{"formula": "orthorhombic ordered Mg0.25Hg0.5Zn0.25S", "sg": "Pmm2", "xc": "PBEsol", "atomic volume [Å^3/atom]": 23.1}
{"formula": "tetragonal ZnSiP2", "sg": "P4/mmm", "xc": "PBEsol", "atomic volume [Å^3/atom]": 14.5}
{"formula": "wurtzite InN", "sg": "P6_3mc", "measured": "volume = 15.39 Å³/atom (diffraction)", "xc": "PBE", "atomic volume [Å^3/atom]": 16.0}
{"formula": "Hf3ZrO8", "sg": "P-4m2", "case": "at 12 GPa", "xc": "PBE", "atomic volume [Å^3/atom]": 10.7}
{"formula": "monoclinic Al3Cu5", "sg": "P2/m", "xc": "PBE", "atomic volume [Å^3/atom]": 12.9}
{"formula": "orthorhombic Dy2EuGe4", "sg": "Cmcm", "xc": "PBE+U", "atomic volume [Å^3/atom]": 23.4}
{"formula": "rhombohedral Zr6CN3", "sg": "R3", "case": "+0.75% [0001] uniaxial strain", "xc": "PBE", "atomic volume [Å^3/atom]": 14.8}
{"formula": "tetragonal EuPdPtAs2", "sg": "P4/nmm", "case": "-1.5% biaxial strain parallel to (001)", "xc": "SevenNet-0 (machine-learned potential)", "atomic volume [Å^3/atom]": 19.9}
{"formula": "tetragonal MoFeGa2Ge2", "sg": "P-4m2", "case": "-1.6% [100] uniaxial strain", "xc": "LDA", "atomic volume [Å^3/atom]": 15.1}
{"formula": "trigonal ordered GaTe0.25Se0.25S0.5", "sg": "P3m1", "case": "+1% [1-100] uniaxial strain", "xc": "PET-OMAD-S+D3(BJ) (machine-learned potential)", "atomic volume [Å^3/atom]": 22.7}
{"formula": "TlInGeCl3I3", "sg": "R3m", "xc": "LDA", "atomic volume [Å^3/atom]": 30.1}
{"formula": "trigonal TaVN2", "sg": "P3m1", "xc": "PBEsol", "atomic volume [Å^3/atom]": 11.2}